First-principles data

r²SCAN+SOC run on Ta4SiC2As in P-6m2, #187 finished: volume = 14.0 Å³ per atom
PBEsol run on MgZn3O4 in P-4m2, #115, +2% biaxial strain in the (001) plane finished: volume = 11.9 Å³ per atom
SCAN run on NaBeAs in P6_3/mmc, #194 finished: volume = 18.4 Å³ per atom; vs expt.: volume 18.85 Å³/atom (diffraction)
PET-MAD-S 1.6 (machine-learned potential) run on Tl2SbBi in I-42d finished: volume = 38.9 Å³ per atom